Calculated properties

With r²SCAN, we obtain for the (100) surface of Ag3Sb [Pmmn] a work function of 4.35 eV. With r²SCAN+rVV10, we obtain for In2Zn3S6 [No. 156] a ρ of 4.38 g/cm^3, an E_hull (compound itself excluded from the hull) of 78 meV/atom and a cohesive energy of the solid of 3.43 eV per atom. Experiment gives In2Zn3S6 (hexagonal) a density of 4.23 g/cm³. Calculations on MgZr3N [Pm-3m] with r²SCAN, with the LDA for the positron yield a defect-free positron lifetime τ_bulk of 170 ps. With r²SCAN, we obtain for Cu3YLa [No. 63] a calculated Eg of 0.00 eV. With r²SCAN, we obtain for SnAg3Te3(1 0 -1) surface [No. 14] a surface energy per unit area of 0.19 J/m^2. Calculations on gamma′-Co3Ti (compare: mixture) with RPBE yield a V_RPBE of 12.04 A^3/atom, a RPBE enthalpy of formation ΔHf at 0 K of -0.237 eV per atom and a largest magnetic moment on any atom in GGA-RPBE of 1.16 Bohr magnetons. As measured, it has a volume of 11.38 Å³/atom (diffraction). With r²SCAN, we obtain for TiMg4N4 [No. 63] an E_f of -1.08 eV per atom. Calculations on AlIn7P8(1 0 0) surface [No. 216] with r²SCAN yield a surface energy per unit area of 0.98 J/m^2. Calculations on Mg3Ca4(3-2-12) surface [No. 148] with r²SCAN yield a work function of 3.17 eV. Calculations on NaSbI4 [P2/c] with r²SCAN+rVV10 yield an E_f of -0.73 eV per atom. With HSE06, we obtain for CrGe8As7Te20 [No. 8] a calculated Eg of 0.52 eV. Calculations on the (011) surface of La3RuGe3 [Cmcm] with r²SCAN yield a work function of 2.71 eV. Calculations on InScY [No. 194] with r²SCAN+rVV10 (remark: the magnetic order is undecided) yield a maximum local moment m_max of 0.52 Bohr magnetons, a Js of 0.00 T, a modulus of the electron spin polarization P(EF) of 0.00 % and an energy by which FM order is favored over the best competing order of -2 meV per magnetic atom. Calculations on Cd3Te2Se [No. 9] with r²SCAN+rVV10 yield an E_f of -0.58 eV per atom. Calculations on Na6CuGe2 [R-3m] with r²SCAN yield a V/N of 24.1 A^3/atom. With r²SCAN+U, we obtain for Mo11W12CrO48 [No. 65] a ρ of 8.06 g/cm^3 and an E_hull (compound itself excluded from the hull) of 1 meV/atom.